DFT results

crystal  space group  system  functional  remark  result  lab value
HfSnSe4  Imma, no. 74  -  DFT (r2SCAN)  -  density ρ 6.319 g/cm3; avg. NN distance rNN 2.689 angstrom; unit-cell parameter a 7.584 angstrom; unit-cell parameter b 7.716 angstrom; cell length c 11.01 angstrom; mean distance d_avg of the 3 nearest atoms from the Se site 2.709 angstrom  -
ordered PbS0.25Se0.25Te0.5  C2, no. 5  -  r2SCAN+rVV10  doubtful: it includes the strain energy of another functional's geometry  E − E(Pmm2 ordering) 8.600 meV per atom  -
ordered PbS0.5Se0.5  R-3m, no. 166  under 1.5 GPa pressure  PBE0  -  calculated minimum vertical band gap 1.211 eV  PbS0.5Se0.5 (alloy, Fm-3m) at ambient pressure: band gap = 0.33 eV (300 K)
Si2N2O  Cmc21  +1% biaxial strain in the (100) plane  WC  -  calculated minimum vertical band gap 4.997 eV  -
CaZn2P2  P-3m1, no. 164  under biaxial strain of +1% in the (0001) plane  SCAN  -  harmonic average of the effective mass of holes over crystal directions 0.248 mₑ; elastic strain energy 1.970 meV per atom; average of the two in-plane principal stresses (tension taken as positive) 1.778 GPa  -
RuCu2Al  F-43m, no. 216  -  DFT (PBE)  -  mean density of states in a window of roughly ±0.2 eV centred on EF 0.389 states/eV per atom; ⟨vF⟩ 4.931 10⁵ m/s; ħω_p (directional average) 4.626 eV; (ρλ)_avg over directions 13.50 10⁻¹⁶ Ω m²; G_VRH 54.05 GPa; Young's modulus (Voigt–Reuss–Hill average) 146.4 GPa  -
AlB3N4  Imm2, no. 44  under 6 GPa pressure  rev-vdW-DF2  -  electron band mass 1.56 mₑ  -
Ta8C5  R-3m, no. 166  under uniaxial strain of +3% in the [0001] direction  DFT (LDA)  -  mean density of states in a window of roughly ±0.4 eV centred on EF 0.441 states/eV per atom  -
CSi3  P3m1, no. 156  -  PET-MAD-S 1.6 (machine-learned potential)  -  average volume per atom 14.5 Å³/atom  -
Cu3Co  Cmmm, no. 65  -  SevenNet-l3i5 (machine-learned potential)  -  average volume per atom 11.6 Å³/atom  -
TaVO5  P21/m, no. 11  under 8 GPa pressure  PET-OMat-S (machine-learned potential)  -  average volume per atom 12.7 Å³/atom  TaVO5 (Pnma) at ambient pressure: volume = 16.19 Å³/atom (diffraction)
MnB2  P6/mmm, no. 191  under biaxial strain of +1.5% in the (0001) plane  AM05  -  calculated bandgap 0.00 eV  unstrained MnB2 (P6/mmm): band gap = 0 eV (a metal, no gap)